First-principles data

1. Ta3MoB4 (Pmm2, orthorhombic): GGA-PBE V/N 11.1 Å^3/atom
2. NaLi3MoO5 (P-1, triclinic): r²SCAN V/N 9.7 Å^3/atom
3. Li2GeO3 (P21/c): r²SCAN V/N 10.7 Å^3/atom [measured: Li2GeO3 (Cmc21): volume 10.66 Å³/atom (diffraction)]
4. YCu2Si2 (I4/mmm): GGA-PBE V/N 15.8 Å^3/atom
5. sodium lutetium tetrafluoride (R-3m, rhombohedral): r²SCAN V/N 13.3 Å^3/atom
6. Cs2NaAlF6 (Fm-3m, cubic): r2SCAN+rVV10 V/N 15.5 Å^3/atom [measured: Cs2NaAlF6 (R-3m): volume 16.42 Å³/atom (diffraction)]
7. Mg2SiSe4 (I-4, tetragonal): r2SCAN+rVV10 V/N 25.2 Å^3/atom
8. Mn6RhIrN (Pmmm, orthorhombic): r²SCAN V/N 12.8 Å^3/atom
9. PaNiSi (P-3m1, trigonal): r²SCAN V/N 17.7 Å^3/atom
10. Mn3Os3SiAs2 (P-62m, hexagonal): r²SCAN V/N 14.5 Å^3/atom
11. Li3La3SnSi2 (P-62m, hexagonal): r²SCAN V/N 24.7 Å^3/atom
12. NaMn2SbTe (P4/nmm, tetragonal): r2SCAN+rVV10 V/N 26.0 Å^3/atom
13. LiVMoO6 (Ama2): GGA-PBE V/N 37.0 Å^3/atom
14. CsInSn2S6 (P-31m): r2SCAN+rVV10 V/N 30.2 Å^3/atom
15. Cs2PdI5Br (I4mm, tetragonal): r2SCAN+rVV10 V/N 38.8 Å^3/atom
16. ScCuSi (P-6m2): r²SCAN V/N 15.6 Å^3/atom
17. V2Ru4GaAs (P4/mmm, tetragonal): r²SCAN V/N 13.4 Å^3/atom
18. Gd3PSe3 (R3c): GGA-PBE V/N 23.7 Å^3/atom
19. Rb2Au3Tl (Pmma, orthorhombic): HSEsol V/N 28.9 Å^3/atom [measured: volume 28.76 Å³/atom (293 K, diffraction)]
20. BiPd3O4 (Fm-3m): GGA-PBE V/N 14.6 Å^3/atom
21. LiLuO2 (P3m1, trigonal): r²SCAN V/N 12.5 Å^3/atom
22. KB5O6(OH)4 (Aea2, orthorhombic): r2SCAN+rVV10 V/N 13.3 Å^3/atom [measured: KB5O6(OH)4 (P21/c): volume 10.09 Å³/atom (293 K, diffraction)]
23. MgZnTi2O6 (R3, rhombohedral): HSE06 V/N 10.2 Å^3/atom
24. Ta4B2N3 (P-6m2, hexagonal): GGA-PBE V/N 10.4 Å^3/atom